Calculated properties

Compound  Symmetry  System  Theory  Remark  Formation enthalpy [eV per atom]  observed
monoclinic SnSi  #4  -  DFT (r2SCAN)  -  0.27  -
CoTiO3  R-3  -  DFT (r2SCAN)  -  -2.52  formation enthalpy -1208 kJ/mol (298 K, Kubaschewski's thermochemical tables)
tetragonal Nb2MoNi  #123  -  r2SCAN+rVV10  -  -0.08  -
cubic FrK2As  #225  -  mBEEF  doubtful: it includes the strain energy of another functional's geometry  -0.32  -
monoclinic HfPtS3Se  #6  -  MS-PBEl  doubtful: it includes the strain energy of another functional's geometry  -0.86  -
MgNi6AsP3  Amm2  -  r2SCAN-L  doubtful: it includes the strain energy of another functional's geometry  -0.44  -
monoclinic PdNi2Sn4  #12  -  DFT (PBEsol)  -  -0.37  -
monoclinic Ca4Bi4O8IBrCl2  #8  -  DFT (PBEsol)  -  -2.04  -
SrPb2O2Cl2  C2/m  sheet, 1 layer  r2SCAN+rVV10  -  -1.88  -
tetragonal Ru2Co11NiZn2  #139  -  MACE-MPA-0 (machine-learned potential)  -  0.09  -
orthorhombic Cu2ZnSiS3Se  #40  -  DFT (r2SCAN)  doubtful: it includes the strain energy of another functional's geometry  -0.62  -
orthorhombic MoReS4  #59  isolated sheet, 1 layer  MACE-MPA-0 (machine-learned potential)  doubtful: it includes the strain energy of another functional's geometry  -0.64  -
rhombohedral Sr2AuN  #166  -  vdW-DF2  doubtful: it includes the strain energy of another functional's geometry  -0.95  -
rhombohedral Sr3La4O9  #146  -  hybrid DFT (HSE06)  -  -3.20  -
tetragonal Co3RuCu2Al6  #107  -  DFT (PBEsol)  -  -0.51  -
TaNb4Mn5  P4/mmm  -  DFT (r2SCAN)  -  -0.03  -
orthorhombic Sr2TeSe5  #35  -  DFT (PBEsol)  -  -1.00  -
tetragonal SrLaCu2Ga12  #139  -  AM05  doubtful: it includes the strain energy of another functional's geometry  -0.36  -
tetragonal KAuSeS  #87  -  DFT (PBEsol)  -  -0.58  -
monoclinic ScCrW4  #8  -  PET-OMat-S (machine-learned potential)  -  0.13  -
tetragonal Cs2NiCl5  #107  -  DFT (r2SCAN)  -  -1.56  -
monoclinic Br2ICl  #12  -  PBEsol+D3(BJ)  doubtful: it includes the strain energy of another functional's geometry  -0.46  -
Cu3Al5  C2/m  -  DFT (PBEsol)  -  -0.11  -
monoclinic Mn2CoO6  #12  -  r2SCAN+D3(BJ)  not the ground state  -1.65  -